compound; symmetry; experimental value; theory; result
CoWCl5; C2221; -; r2SCAN+U+rVV10; "maximum on-site magnetic moment 2.62 Bohr magnetons; magnetization 0.00 T"
Cs2LiGdCl6 double perovskite; -; -; GGA-PBE; formation energy -2.17 eV per atom
RbNiAlF7; P4mm, #99; -; r²SCAN; average volume per atom 13.4 Å^3/atom
orthorhombic germanium selenide; -; volume = 22.57 Å³/atom (diffraction); GGA-PBE; average volume per atom 24.6 Å^3/atom
GdPd2Si2; I4/mmm; -; GGA-PBE; calculated energy band gap 0.00 eV
ThRe3C2; P6/mmm, #191; -; r²SCAN; average volume per atom 13.5 Å^3/atom
K2HgTe2; Ibam, #72; -; r²SCAN; formation energy -0.91 eV per atom
Rb4LiCl5; P4/m, #83; -; r2SCAN+rVV10; average volume per atom 28.2 Å^3/atom
AgZn2InS4; I-4, #82; -; r2SCAN+rVV10; average volume per atom 21.6 Å^3/atom
C4Cl6; R-3, #148; -; r2SCAN+rVV10; magnitude of the lattice energy 71.3 kJ mol⁻¹
Y2MnFeO6; P21/m; -; r2SCAN+U; formation energy -2.94 eV per atom
La2CdAl3; P63/mmc, #194; -; r²SCAN; average volume per atom 23.2 Å^3/atom